Computed values

Compound  Space group  Case  Method  Remark  Result  experimental value
SC16 gallium monoarsenide  Pa-3  ε = -4.5% along [111], all other strain components zero  rSCAN  -  E<sub>strained</sub> − E<sub>unstrained</sub> 19.97 meV per atom; uniaxial stress σ (positive in tension) -6.923 GPa  -
wurtzite-stannite Ag<sub>2</sub>HgSnSe<sub>4</sub>  -  -  HSE06 hybrid DFT  -  calculated smallest valence-to-conduction band gap at the same k-point 0.463 eV  -
ScPt2Cd  P4/mmm  -  DFT (PBEsol)  -  calculated band gap E<sub>g</sub> 0.00 eV  -
tetragonal Cr<sub>3</sub>Rh<sub>4</sub>  I4/mmm  (001)-plane biaxial strain: -3%  v2-sregTM  -  density of states N(E) averaged over approximately E<sub>F</sub> ± 0.2 eV 0.950 states/eV per atom  -
In5PAs4  Imm2  +2.25% biaxial strain in the (100) plane  vdW-DF-cx  -  E<sub>strained</sub> − E<sub>unstrained</sub> 9.308 meV per atom; average in-plane stress (tensile positive) 2.281 GPa  -
orthorhombic Ta<sub>2</sub>TiMoSi<sub>4</sub>  Pmm2  -  HSE06 hybrid DFT  -  calculated band gap E<sub>g</sub> 0.00 eV  -
rhombohedral Ti<sub>3</sub>NiS<sub>6</sub>  R-3  (0001)-plane biaxial strain: -0.8%  r2SCAN meta-GGA  -  calculated band gap E<sub>g</sub> 0.00 eV  unstrained Ni0.3333TiS2 (alloy): band gap 0 eV (a metal, no gap)
cubic wolfram  Im-3m  ε_[111] = -0.75%, uniaxial  WC  -  calculated band gap E<sub>g</sub> 0.00 eV  unstrained W (Im-3m): band gap 0 eV (a metal, no gap)
rhombohedral Hf<sub>2</sub>IrGa<sub>3</sub>  R-3m  -  r2SCAN meta-GGA  -  atomic volume 16.4 A^3/atom  -
HfNi2Al5  I4/mmm  -  CHGNet 0.3.0 (machine-learned potential)  -  atomic volume 14.5 A^3/atom  -
cubic Sc<sub>2</sub>Ti<sub>2</sub>O<sub>7</sub>  Fd-3m  -  SevenNet-l3i5 (machine-learned potential)  -  atomic volume 11.0 A^3/atom  -
CoCuAl2  I4/mmm  +1% uniaxial strain along [110]  r2SCAN meta-GGA  -  lattice parameter a 4.049 Å; length of lattice vector c 11.77 Å; D<sub>calc</sub> 6.076 g/cm3; average nearest-neighbor distance ⟨d<sub>NN</sub>⟩ 2.466 Å; shortest Al nearest-neighbour distance 2.456 Å; first-shell Al bond distance (max.) 2.941 Å  -
tetragonal Sc<sub>4</sub>GaN<sub>5</sub>  I-4m2  -  PET-OMAD-S+D3(BJ) (machine-learned potential)  -  lowest zone-centre optic mode frequency (negative when imaginary) 96.85 1/cm  -
trigonal ScGe<sub>2</sub>SbTe<sub>5</sub>  P3m1  -  HSE06 hybrid DFT  -  calculated smallest valence-to-conduction band gap at the same k-point 0.663 eV  -
tetragonal BaMgBi<sub>2</sub>  I4/mmm  -  SevenNet-0 (machine-learned potential)  without LO-TO splitting  highest Γ-point phonon frequency 185 1/cm  -
orthorhombic BaRh<sub>2</sub>Sn  Pmmn  -  LDA+SOC  -  formation energy -0.40 eV/atom  -